germanium | DFT (PBEsol) | DOS within ~0.2 eV of EF 0.018 states/eV per atom | G_VRH 47.99 GPa | Hill Young's modulus EH 116.5 GPa | elastic stiffness coefficient c11 115.1 GPa | elastic stiffness coefficient c12 44.12 GPa | elastic stiffness coefficient c44 58.74 GPa [experimental value: shear modulus = 55 GPa (polycrystal, 298 K), Young's modulus = 131.6 GPa (isotropic aggregate from single-crystal elastic constants), C11 = 128.5 GPa (300 K), C12 = 48.8 GPa (single crystal, 298 K), C44 = 67.1 GPa (at room temperature, by ultrasonic waves, on a single crystal)]
monoclinic CrMnP₂S₆ in C2, No. 5, (001) in-plane biaxial strain of +0.5% | DFT (LDA) (remark: doubtful: the average over energy may be far from the value at the Fermi level itself, and can even change the other way) | DOS within ~0.2 eV of EF 0.225 states/eV per atom | spin polarization near the Fermi level -89.92 %